Crystal; Space group; Case; Functional; Result; lab value
KEuS2; No. 166; -; r²SCAN+rVV10; sulfur 3p band centre (filled states only, Fermi level at zero) -1.54 eV; -
C14H18BrNOS; P21; -; r²SCAN+rVV10 shifted to the HSE06 gap; "refractive index extrapolated to infinite wavelength 1.73; high-frequency dielectric constant 3.00; refractive index at 589 nm 1.77; Δn(λ → ∞) 0.189; optical anisotropy Δn (589 nm) 0.213; Abbe coefficient 29"; -
Ca2Ag4In3; P-3m1; -; r2SCAN; "450 nm reflectance 68 %; 550 nm reflectance 71 %; 633 nm reflectance 76 %; 650 nm reflectance 75 %"; -
CaCuAu11; No. 12; -; r2SCAN; product of resistivity and electron mean free path along the least favourable axis 19.5 ×10⁻¹⁶ Ω m²; -
Ra2SrPaO6; No. 12; -; r2SCAN; "product of resistivity and electron mean free path along the least favourable axis 85.0 ×10⁻¹⁶ Ω m²; spin polarization of the current -100 %"; -
AuRhSe4; No. 12; -; r2SCAN; atomic volume 21.2 A^3/atom; -
TiMoCr4; No. 216; -; r2SCAN; "reflectance trough wavelength 420 nm; minimum reflectance of the dip 58 %"; -
Ba4MgSbO8; No. 65; -; r2SCAN; "dNN(Sb–O) 1.99 angstrom; dNN(Mg–O) 2.09 angstrom; dNN(Ba–O) 2.68 angstrom"; -
bismuth titanate niobate (Bi3TiNbO9); No. 4; -; r²SCAN shifted to the HSE06 gap; "direct absorption onset at α = 1 μm⁻¹ 4.09 eV; computed blueshift of the absorption onset from the bandgap 0.17 eV; direct absorption onset at α = 10 μm⁻¹ 4.75 eV; direct-transition absorption coefficient α(589 nm) 0.00 per μm; η_max of an ideal 0.5 μm thick solar cell (direct transitions only) 0.0 %"; -
YAu4GaAl2; No. 166; -; r2SCAN; "Y 4d orbital occupancy per atom 2.1; yttrium 4d band centre (filled states only, Fermi level at zero) -2.56 eV; Au 5d orbital occupancy per atom 9.6; gold 5d band centre (filled states only, Fermi level at zero) -5.37 eV; Ga 4s orbital occupancy per atom 1.3; gallium 4s band centre (filled states only, Fermi level at zero) -6.41 eV"; -
ScPd2In3; No. 26; -; r2SCAN; "450 nm reflectance 61 %; 550 nm reflectance 63 %; 633 nm reflectance 65 %; 650 nm reflectance 65 %"; -
V2Ni3Rh3; Pmmm; -; r2SCAN; "V 3d orbital occupancy per atom 3.8; vanadium 3d band centre (filled states only, Fermi level at zero) -2.75 eV; Ni 3d orbital occupancy per atom 8.8; nickel 3d band centre (filled states only, Fermi level at zero) -2.25 eV; Rh 4d orbital occupancy per atom 8.3; rhodium 4d band centre (filled states only, Fermi level at zero) -3.47 eV"; -
Cs2RbAgCl4; No. 63; -; HSE06; "computed min. direct gap 4.57 eV; computed band gap in the presence of spin-orbit coupling 4.54 eV"; -
Pt8Zn; No. 139; -; r2SCAN; electric field gradient (EFG) Vzz at zinc nuclei -0.02 ×10²¹ V/m²; -
KTlTeSe4; No. 8; -; r²SCAN+rVV10; "occupied Te 5s band center relative to the valence band maximum -10.77 eV; Te 5p orbital occupancy per atom 3.7; occupied Te 5p band center relative to the valence band maximum -2.92 eV; Se 4p orbital occupancy per atom 4.4; occupied Se 4p band center relative to the valence band maximum -2.71 eV"; -
Ta2Rh3Pt3; No. 47; -; r2SCAN; "density of states at the Fermi level with spin-orbit coupling 0.50 per eV per atom; SOC-corrected cohesive energy 6.51 eV per atom"; -
Li2U3O7(PO4)2; No. 141; -; r2SCAN; atomic volume 14.7 A^3/atom; volume = 14.39 Å³/atom (diffraction)
Ba7AuSb2O2; No. 139; Mössbauer hyperfine parameters of 121Sb; r²SCAN+rVV10; "antimony isomer shift referenced to InSb 1.22 mm/s; antimony nuclear quadrupole coupling e²Qq 2.49 mm/s; electric field gradient (EFG) Vzz at antimony nuclei -5.69 ×10²¹ V/m²; EFG asymmetry parameter η at the Sb site 0.09"; -
SrRhPdSnSb; No. 129; -; r2SCAN; "average Bader charge of Sr 1.42 e; average Bader charge of Rh -1.05 e; average Bader charge of Pd -0.56 e; average Bader charge of Sn 0.28 e; average Bader charge of Sb -0.09 e"; -
CuIn4; No. 123; -; r2SCAN; "modulus of elasticity in shear 18.1 GPa; E 48.7 GPa; Poisson ratio 0.35; ρ 7.28 g/cc; hydrostatic bulk modulus 53.8 GPa; elastic anisotropy (universal index) 3.2"; -
Nb3Rh; Pm-3n; -; r2SCAN; "average Bader charge of Nb 0.61 e; average Bader charge of Rh -1.82 e"; -
ScCoNiP2; No. 119; -; r2SCAN; "interband imaginary permittivity ε″ at 0.5 eV 44; interband imaginary permittivity ε″ at 0.75 eV 63; interband imaginary permittivity ε″ at 1 eV 35; interband imaginary permittivity ε″ at 1.25 eV 29; interband imaginary permittivity ε″ at 1.5 eV 30; interband imaginary permittivity ε″ at 2 eV 20"; -
ScNb4Te8; P63/mmc; -; r²SCAN+rVV10; "dNN(Nb–Te) 2.77 angstrom; dNN(Sc–Te) 2.85 angstrom"; -
C13H10N2O3; No. 2; -; r²SCAN+rVV10; computed bandgap energy 1.99 eV; -
Th2Ni17-type Yb2Co17; -; -; r2SCAN; "closest Co–Co contact distance 2.29 angstrom; dNN(Yb–Co) 2.87 angstrom"; -
FeAs4; No. 12; -; r2SCAN; "bandgap pressure coefficient αP 2.9 meV/GPa; computed derivative of the band gap with respect to ln V -0.32 eV; computed derivative of the smallest direct gap with respect to ln V -0.66 eV; hydrostatic bulk modulus 109 GPa"; -
CsHgCo2Br8; R-3; -; r²SCAN+U+rVV10; atomic volume 30.6 A^3/atom; -
C16H18ClNO2; No. 4; -; r²SCAN+rVV10 shifted to the HSE06 gap; "refractive index at 589 nm at 33° to the c axis 1.62; refractive index n along [010] at λ = 589 nm 1.77; n(589 nm) at 43° from the a axis 1.87"; -
Heusler TiMnCo2; -; -; r2SCAN; net spin moment 1.25 μB per atom; -
EuSnI4; No. 10; -; r²SCAN+rVV10 shifted to the HSE06 gap; "refractive index extrapolated to infinite wavelength 2.13; high-frequency dielectric constant 4.55; refractive index at 589 nm 2.23; Δn(λ → ∞) 0.071; optical anisotropy Δn (589 nm) 0.095; direct absorption onset at α = 1 μm⁻¹ 2.77 eV"; -
MoCrAl; No. 107; -; r2SCAN; "dNN(Mo–Cr) 2.55 angstrom; dNN(Cr–Al) 2.69 angstrom"; -
RbIn2UBr6; No. 146; -; r²SCAN+U; "E_VBM − E_VBM(opposite spin) 1.17 eV; conduction band edge splitting ΔEc between spin channels 0.09 eV"; -